Task: estimate the revPBE+D3 result for Rb3Ta2AsS11 in Cc.
Answer: average volume per atom 25.2 A^3/atom
When it is measured, the volume is 25.67 Å³/atom (100 K, diffraction).

Task: estimate the rev-vdW-DF2 result for cotunnite-type strontium dihydride.
Answer: average volume per atom 14.6 A^3/atom
Measurements on it find a volume of 14.93 Å³/atom (293 K, diffraction).

Q: What does r2SCAN+D3 give for cubic Laves phase lanthanum dialuminide?
A: The average volume per atom is 22.0 A^3/atom.

Task: estimate the B3LYP result for L10 TiRh.
Answer: average volume per atom 15.1 A^3/atom
As measured, it has a volume of 14.60 Å³/atom (diffraction).

Task: estimate the BEEF-vdW result for tetragonal rubidium dihydrogen orthophosphate.
Answer: average volume per atom 13.8 A^3/atom
When RbH2PO4 (Fdd2) is measured, the volume is 13.04 Å³/atom (diffraction).

Q: What does vdW-DF-cx give for ceria (ceric oxide) in Fm-3m, cubic?
A: The average volume per atom is 13.3 A^3/atom.
In experiments on it, the volume is 13.19 Å³/atom (295 K, diffraction).

Task: estimate the rev-vdW-DF2 result for HfPtSn in F-43m, cubic.
Answer: average volume per atom 21.3 A^3/atom
In the lab, it shows a volume of 20.94 Å³/atom (diffraction).

Q: What does MS2 give for KSb5S8 in Pc, monoclinic?
A: The average volume per atom is 26.3 A^3/atom.

Task: estimate the SCAN result for pyrite-type MnSe2 in Pa-3.
Answer: average volume per atom 21.7 A^3/atom
As measured, MnSe2 (Pa-3) has a volume of 22.02 Å³/atom (diffraction).

Q: What does r2SCAN+D3 give for Swarts reagent in Ama2, orthorhombic?
A: The average volume per atom is 15.9 A^3/atom.
Experimentally, it has a volume of 16.76 Å³/atom (diffraction).

Q: What does HSE06 give for L12 TaRh3 in Pm-3m, cubic?
A: The average volume per atom is 14.2 A^3/atom.
When it is measured, the volume is 14.38 Å³/atom (diffraction).

Task: estimate the PBEsol result for tetragonal scheelite bismuth vanadium tetraoxide in I41/a, tetragonal.
Answer: average volume per atom 12.6 A^3/atom
Experiment gives BiVO4 (Pbcn) a volume of 13.51 Å³/atom (diffraction).

Q: What does PBE give for TlHgCl3 in Pnma, orthorhombic (remark: it relaxed far from the starting structure)?
A: The average volume per atom is 32.8 A^3/atom.

Q: What does revTPSS give for SrAuSi3 in I4mm, tetragonal?
A: The average volume per atom is 19.1 A^3/atom.

Q: What does vdW-DF-cx give for alabandite (manganous sulfide)?
A: The average volume per atom is 15.8 A^3/atom.
In the lab, it shows a volume of 17.82 Å³/atom (diffraction).

Q: What does r2SCAN+D4 give for filled skutterudite EuOs4Sb12?
A: The average volume per atom is 24.0 A^3/atom.

Task: estimate the HSE06+D3 result for filled skutterudite CeFe4P12 in Im-3.
Answer: average volume per atom 13.0 A^3/atom

Q: What does LAK give for CsH2PO4 in P21/m?
A: The average volume per atom is 14.3 A^3/atom.
Measurements on CsH2PO4 (P21/m) find a volume of 14.67 Å³/atom (diffraction).

Task: estimate the LDA result for Ta2NiS5 in Cmcm.
Answer: average volume per atom 18.5 A^3/atom

Q: What does RPBE give for TlSe-type thallium indium selenide?
A: The average volume per atom is 32.5 A^3/atom.
When it is measured, the volume is 27.77 Å³/atom (diffraction).

Task: estimate the r2SCAN+rVV10 result for C15 ZrV2 in Fd-3m.
Answer: average volume per atom 16.8 A^3/atom
In experiments on it, the volume is 17.23 Å³/atom (diffraction).

Task: estimate the revPBE+D3 result for LuNiC2 in Amm2, orthorhombic.
Answer: average volume per atom 11.2 A^3/atom

Q: What does revPBE+D3 give for MAX-phase Ti2GaN?
A: The average volume per atom is 12.4 A^3/atom.

Task: estimate the r2SCAN result for α-sodium aluminum hexafluoride.
Answer: average volume per atom 11.6 A^3/atom
As measured, Na3AlF6 (P21/c) has a volume of 11.75 Å³/atom (diffraction).

Task: estimate the revTPSS result for YAG (yttrium aluminium garnet).
Answer: average volume per atom 10.9 A^3/atom
Experiment gives it a volume of 10.77 Å³/atom (293 K, diffraction).

Q: What does SCAN give for tungsten tetrachloride oxide in I4, tetragonal?
A: The average volume per atom is 24.9 A^3/atom.
As measured, it has a volume of 23.94 Å³/atom (diffraction).

Task: estimate the PBE0 result for disodium telluride in Fm-3m, cubic.
Answer: average volume per atom 32.1 A^3/atom
When Na2Te (Fm-3m) is measured, the volume is 32.42 Å³/atom (diffraction).

Task: estimate the r2SCAN+rVV10 result for orthorhombic lead hafnium oxide in Pbam, orthorhombic.
Answer: average volume per atom 13.9 A^3/atom
In experiments on it, the volume is 14.10 Å³/atom (100 K, diffraction).

Q: What does PBE give for alpha-trimagnesium dibismuthide in P-3m1, trigonal?
A: The average volume per atom is 28.6 A^3/atom.

Q: What does HSE06+D3 give for 211 MAX phase chromium aluminium carbide?
A: The average volume per atom is 11.2 A^3/atom.

Task: estimate the PBE+D3 result for BaCoF4 in Cmc21, orthorhombic.
Answer: average volume per atom 15.2 A^3/atom
Experimentally, it has a volume of 15.11 Å³/atom (296 K, diffraction).

Task: estimate the rev-vdW-DF2 result for Cd4As2I3 in Pa-3, cubic.
Answer: average volume per atom 31.2 A^3/atom
In the lab, it shows a volume of 30.46 Å³/atom (diffraction).